First-principles data

| compound | symmetry | case | theory | remark | result | observed |
|---|---|---|---|---|---|---|
| Mo2ReS4Se2 | P3m1 | - | PBEsol | doubtful: it includes the strain energy of another functional's geometry | formation energy -0.67 eV per atom | - |
| C$_{13}$H$_{9}$BrN$_{2}$O$_{2}$S | P2$_{1}$/c, No. 14 | - | r²SCAN+D3(BJ) | doubtful | hole mass (harmonic mean over directions) 6.295 m_e | - |
| KHCl2 | P21/m | - | r²SCAN+rVV10 | - | volume 24.7 Å³ per atom | - |
| HfSiCSn | Pmm2, No. 25 | - | MACE-MPA-0 (machine-learned potential) | - | volume 18.8 Å³ per atom | - |
| RhSb2 | P21/c | - | r2SCAN | - | shortest distance from Sb to its first shell of neighbours 2.602 Å; longest distance from Sb to its first shell of neighbours 2.871 Å | - |
| Ba$_{2}$Ag$_{4}$InPb$_{3}$ | P$\bar{4}$m2, No. 115 | - | r²SCAN+rVV10+SOC | - | density of states within about 0.2 eV of the Fermi level 0.479 states/eV per atom | - |
| wolframite-type InVO4 | P2/c | +2.4% biaxial strain in the (001) plane | HLE17 | - | electron effective mass 2.23 electron masses | - |
| C$_{7}$H$_{7}$NO$_{3}$S | P$\bar{1}$, No. 2 | - | r²SCAN+D3(BJ) | without LO-TO splitting | highest zone-center phonon 3238 cm⁻¹ | - |
| Ag$_{4}$In$_{3}$Sb | Cmmm, No. 65 | - | SCAN+rVV10 | doubtful | density of states within about 0.2 eV of the Fermi level 0.394 states/eV per atom | - |
| Hf$_{4}$CN | I$\bar{4}$m2, No. 119 | - | MACE-MPA-0 (machine-learned potential) | without LO-TO splitting | highest zone-center phonon 519 cm⁻¹ | - |
| ordered MgSn$_{0.5}$Si$_{0.5}$N$_{2}$ | I$\bar{4}$2m, No. 121 | +1% [001] uniaxial strain, lateral dimensions fixed | HSE06 | - | onset of strong absorption (10 per μm) 4.680 eV; reflectance at 589 nm 13.47 %; refractive index at 589 nm 2.160; extinction coefficient at 589 nm 0.000; refractive index at 193 nm 2.436; extinction coefficient at 193 nm 1.060 | - |
| ZnIn$_{8}$ | I4/mmm, No. 139 | - | PBEsol | - | volume 24.1 Å³ per atom | - |
| Hg$_{3}$SeTe$_{2}$ | C2, No. 5 | - | r2SCAN | - | volume 31.3 Å³ per atom | - |
| huanzalaite (magnesium wolframate) | - | +1% isotropic strain within the (001) plane | PBEsol | - | volume 11.1 Å³ per atom | unstrained MgWO4 (P2/c): volume = 11.00 Å³/atom (diffraction) |
| C$_{2}$CuN$_{2}$Se$_{2}$ | C2/m, No. 12 | under 2 GPa | r²SCAN+D3(BJ) | - | volume 16.3 Å³ per atom | - |
| ordered Ta$_{0.375}$Nb$_{0.625}$ | R32, No. 155 | - | r2SCAN | - | density of states within about 0.2 eV of the Fermi level 1.120 states/eV per atom | - |
| RhPdNi$_{2}$Ge$_{2}$ | P4mm, No. 99 | - | r2SCAN | - | density of states within about 0.2 eV of the Fermi level 0.381 states/eV per atom | - |
| hcp aluminium | P6$_{3}$/mmc, No. 194 | -1.6% axial strain in the [0001] direction | OFR2 | - | density of states within about 0.2 eV of the Fermi level 0.414 states/eV per atom; mean Fermi velocity 14.30 10⁵ m/s | - |
| FeCo$_{2}$Al$_{3}$ | P4/mmm, No. 123 | - | PBEsol | - | density of states within about 0.4 eV of the Fermi level 0.662 states/eV per atom; spin polarisation near the Fermi level -22.07 %; largest spin moment on one atom 0.384 μB | - |
| SiC$_{2}$N$_{4}$ | Pn$\bar{3}$m, No. 224 | under biaxial strain of +3% in the (001) plane, other dimensions fixed | r2SCAN | - | electron effective mass 1.15 electron masses | - |
| Dy$_{2}$CuGa | P4/mmm, No. 123 | - | HISS | not the ground state | magnetic moment 2.60 μB per atom | - |
| GeIF$_{3}$ | Cmc2$_{1}$, No. 36 | under 3 GPa | r²SCAN+D3(BJ) | doubtful | hole mass (harmonic mean over directions) 1.378 m_e | - |
| Ir5Sn2 | P4/mmm | - | HISS | doubtful: it relaxed to a cell whose proportions differ from the given one's by over 8%; without LO-TO splitting | highest zone-center phonon 228 cm⁻¹ | - |
| NiPd$_{2}$Co | I4/mmm, No. 139 | - | OFR2 | - | density of states within about 0.2 eV of the Fermi level 1.184 states/eV per atom; mean Fermi velocity 2.880 10⁵ m/s; spin polarisation near the Fermi level -71.38 %; largest spin moment on one atom 1.965 μB | - |
| LaNi$_{2}$S$_{4}$ | I4$_{1}$/a, No. 88 | FM state | optB88-vdW | - | magnetic moment 0.13 μB per atom | - |
| Pt$_{2}$Ni$_{3}$Pb$_{4}$ | P3m1, No. 156 | - | MACE-MPA-0 (machine-learned potential) | - | bulk modulus 94 GPa | - |
| FePtPd$_{3}$Ni$_{3}$ | Pmm2, No. 25 | - | SevenNet-0 (machine-learned potential) | - | shear modulus (Hill average) 50.28 GPa; Young's modulus (Hill average) 138.7 GPa; Poisson's ratio (Hill average) 0.379; longitudinal speed of sound in a polycrystal 4.734 km/s; transverse speed of sound in a polycrystal 2.087 km/s; elastic Debye temperature 295.2 K | - |
| ordered K$_{0.5}$Li$_{0.5}$NbS$_{3}$ | R3, No. 146 | +2% isotropic strain within the (10$\bar{1}$0) plane | GLLB-SC | - | hole mass (harmonic mean over directions) 0.849 m_e | - |
| NiSe$_{2}$ (nickel diselenide) | C2/m, No. 12 | - | r2SCAN | - | volume 17.9 Å³ per atom | NiSe2 (Pa-3): volume = 17.67 Å³/atom (diffraction) |
| NaCdI$_{3}$ | R$\bar{3}$, No. 148 | -1% isotropic strain within the (0001) plane | vdW-DF2 | - | energy relative to the unstrained cell 0.847 meV/atom; mean in-plane stress, positive in tension -0.286 GPa | - |
| Cd$_{6}$Zn | R$\bar{3}$, No. 148 | - | HSE12s | - | volume 21.7 Å³ per atom | - |
| BaSnCuSe$_{3}$ | P2$_{1}$/m, No. 11 | - | PBEsol | - | density of states within about 0.4 eV of the Fermi level 0.439 states/eV per atom | - |